Computed values

Q: What does r2SCAN give for Cu5ZnGa2 intermetallic (space group I4/mmm)?
A: The C11 is 186 GPa, the C12 is 93.5 GPa, the C13 is 138 GPa, the C33 is 144 GPa, the C44 is 87.5 GPa and the C66 is 57.9 GPa.

Q: What does r2SCAN give for Sr2Ir4GaSn3 (space group P-4m2)?
A: The electric field gradient V_zz at Sr is 1.49 ×10²¹ V/m², the Sr-site field-gradient asymmetry parameter is 0.13, the magnitude of e²qQ/h at the Sr site is 11.0 MHz, the maximum strontium nuclear quadrupole resonance (NQR) frequency is 1.83 MHz, the electric field gradient V_zz at Ga is -0.96 ×10²¹ V/m² and the Ga-site field-gradient asymmetry parameter is 0.00.

Q: What does r2SCAN give for cerium iridium germanide (CeIrGe) (space group Pnma)?
A: The resistivity × MFP, worst axis is 24.0 ×10⁻¹⁶ Ω m² and the spin polarization of the current is -57 %.

Q: What does r2SCAN give for In7Sn5 intermetallic (space group Pmm2)?
A: The Re ε_r at 633 nm wavelength is -42 and the imaginary part of the dielectric function at 633 nm is 22.

Q: What does r2SCAN+rVV10 give for C11H11NO6 (space group P-1)?
A: The number of 2p electrons per carbon atom in filled states is 2.5, the occupied C 2p band centre relative to the VBM is -5.45 eV, the number of 1s electrons per hydrogen atom in filled states is 0.6, the occupied H 1s band centre relative to the VBM is -6.48 eV, the number of 2p electrons per oxygen atom in filled states is 4.7 and the occupied O 2p band centre relative to the VBM is -4.52 eV.

Q: What does r2SCAN give for LaMg3Co intermetallic (space group P2_1/m)?
A: The E_f is 0.0 eV/atom.

Task: estimate the r2SCAN result for Sc4RuCu intermetallic (space group P4/mmm).
Answer: E_f -0.3 eV/atom

Q: What does r2SCAN give for yttrium bismuth nitride (Y4BiN3) (space group P6_3/mmc)?
A: The C11 is 219 GPa, the C12 is 82.9 GPa, the C13 is 71.3 GPa, the C33 is 222 GPa and the C44 is 68.3 GPa.

Q: What does r2SCAN+U give for barium holmium nickel oxide (BaHo2NiO5) (space group Immm)?
A: The atomic volume is 13 Å³ per atom.
Experiment gives it a volume of 13.66 Å³/atom (diffraction).

Task: estimate the r2SCAN+rVV10 result for Rb6ScS4 (space group P63mc).
Answer: electric field gradient V_zz at Sc -0.12 ×10²¹ V/m², Sc-site field-gradient asymmetry parameter 0.00, magnitude of e²qQ/h at the Sc site 0.644 MHz and maximum scandium nuclear quadrupole resonance (NQR) frequency 0.138 MHz

Q: What does r2SCAN + spin-orbit coupling give for calcium tungsten oxide (CaWO4) (space group Cmc2_1)?
A: The r²SCAN energy gap with spin-orbit interaction is 2.63 eV.

Q: What does r2SCAN give for strontium iridium boride (SrIr4B4) (space group P4_2/n)?
A: The number of 5d electrons per iridium atom in filled states is 7.9, the barycentre of the filled part of the Ir 5d band referenced to the Fermi energy is -3.98 eV, the number of 2p electrons per boron atom in filled states is 2.5 and the barycentre of the filled part of the B 2p band referenced to the Fermi energy is -5.16 eV.

Task: estimate the r2SCAN result for bismuth copper oxysulfide (BiCuOS) (space group C222_1).
Answer: C44 1.6 GPa, C55 30.5 GPa and C66 4.2 GPa

Q: What does r2SCAN give for BaCaSn3 intermetallic (space group Cmce)?
A: The C11 is 65.9 GPa, the C12 is 22.5 GPa, the C13 is 18.9 GPa, the C22 is 52.0 GPa, the C23 is 19.0 GPa and the C33 is 65.7 GPa.

Task: estimate the HSE06 result for lutetium tritelluride (LuTe3) (space group Cmcm).
Answer: calculated E_g (with SOC) 0.00 eV

Q: What does r2SCAN give for orthorhombic ruthenium ditelluride?
A: The C11 is 184 GPa, the C12 is 58.3 GPa, the C13 is 85.0 GPa, the C22 is 257 GPa, the C23 is 49.0 GPa and the C33 is 209 GPa.